First-principles data

formula  symmetry  system  theory  remark  result  experiment
Bi2Sn2InTl  P1, #1  -  HSE06  doubtful  near-Fermi-level density of states (DOS, window half-width ≈ 0.4 eV) 0.411 states/eV per atom  -
Al5In2As4Sb3  R3m, #160  +1.5% uniaxial strain along [0001]  r2SCAN  -  average strain perpendicular to the loading direction -0.308 %  -
CuGeBi2  I-42d  -  LDA  -  near-Fermi-level density of states (DOS, window half-width ≈ 0.2 eV) 0.461 states/eV per atom  -
Cu3CdTi8  C2/m, #12  -  r2SCAN  -  lattice parameter along the a axis 8.370 angstrom; lattice parameter b 8.351 angstrom; lattice parameter c 5.882 angstrom; ρ 5.926 g/cm3; mean nearest-neighbor separation 2.730 angstrom; angle β between the conventional lattice vectors a and c 110.7 deg  -
TaCu2In  P4/mmm  -  HSE06  -  theoretical bandgap energy 0.00 eV  -
Sb2Se3  R-3m, #166  at 2 GPa  LAK  doubtful  near-Fermi-level density of states (DOS, window half-width ≈ 0.2 eV) 0.417 states/eV per atom  -
Mo2NiCuAl4  Amm2  -  EAM (force field)  doubtful: it relaxed to a cell whose proportions differ from the given one's by over 8%; without LO-TO splitting  highest Γ-point phonon frequency 317 1/cm  -
Pt7Ni4  P-1  -  r2SCAN  -  magnetic moment 0.56 μB per atom  -
IrNb4Ti5  P4/mmm, #123  -  LDA  doubtful: it includes the strain energy of another functional's geometry  formation enthalpy -0.16 eV atom⁻¹  -
MAX-phase GaMo2C  -  -0.75% uniaxial strain along [11-20]  PBEsol  -  near-Fermi-level density of states (DOS, window half-width ≈ 0.2 eV) 0.562 states/eV per atom; energy difference ΔE with respect to the unstrained lattice 0.538 meV/atom; uniaxial stress (+ tensile, − compressive) -1.599 GPa  -
NbMoAs3  C2/m, #12  -  PBEsol  without LO-TO splitting  highest Γ-point phonon frequency 296 1/cm  -
wurtzite-kesterite ZnAg2SiS4  -  +1% uniaxial strain along [001]  PBEsol  -  theoretical smallest valence-to-conduction band gap at the same k-point 1.740 eV  unstrained ZnAg2SiS4 (Pc): optical gap 3.28 eV (at an unstated temperature, by diffuse reflectance spectroscopy)
NaAuS  Cmcm, #63  -  PBEsol  doubtful  electron effective mass m* 0.45 mₑ  -
VMgBr6  R-3, #148  -3% biaxial strain in the (0001) plane  HSEsol  doubtful: the run may have ended in a false, metastable or unconverged electronic or spin state  highest spin magnetic moment among all atomic sites 1.625 μ_B  -
C6H12N2O8  P-1, #2  at 6 GPa  vdW-DF-cx  -  theoretical smallest valence-to-conduction band gap at the same k-point 3.531 eV  -
GdYP2  R-3m  +1.2% biaxial strain in the (0001) plane  PBEsol  -  lattice parameter along the a axis 4.027 angstrom; lattice parameter c 19.31 angstrom; ρ 5.658 g/cm3; mean nearest-neighbor separation 2.825 angstrom; d_min(P–first shell) 2.823 angstrom; first-shell P bond distance (max.) 2.833 angstrom  -